Calculated properties

formula & symmetry & theory & maximum percentage of non-O, non-H atoms lost to dissolution or gas evolution at pH 14 from 0.6 to 1.5 V [%] & Pilling–Bedworth ratio for the O-containing solids formed at the material's least stable point from 0.6 to 1.5 V at pH 14 & maximum Pourbaix decomposition energy at pH 14 from 0.6 to 1.5 V [eV atom⁻¹] \\
\hline
ilmenite-type MnNiO$_{3}$ & R-3 & a Pourbaix diagram (r2SCAN+U, with tabulated energies of ions and oxides) & 50 & 0.7 & 0.14 \\
ilmenite-type MgMnO$_{3}$ & - & a Pourbaix diagram (r2SCAN+U, with tabulated energies of ions and oxides) & 50 & 0.8 & 0.11 \\
Ni$_{2}$O$_{6}$SbSc & R3 & a Pourbaix diagram (r2SCAN+U, with tabulated energies of ions and oxides) & 75 & 0.8 & 0.10 \\
Fe$_{11}$Ni$_{12}$O$_{32}$Ti & R32 & a Pourbaix diagram (r2SCAN+U, with tabulated energies of ions and oxides) & 27 & 0.8 & 0.05 \\
monoclinic Mn$_{2}$ScO$_{6}$H & Cm, monoclinic & a Pourbaix diagram (r2SCAN+rVV10, with tabulated energies of ions and oxides) & 67 & 0.3 & 0.10 \\
nickel orthotellurate (Ni$_{3}$TeO$_{6}$) & R3 & a Pourbaix diagram (r2SCAN+U, with tabulated energies of ions and oxides) & 100 & 0.9 & 0.09 \\
Ca$_{2}$Mn$_{3}$O$_{8}$ & C2/m & a Pourbaix diagram (r2SCAN+U, with tabulated energies of ions and oxides) & 100 & 0.0 & 0.10 \\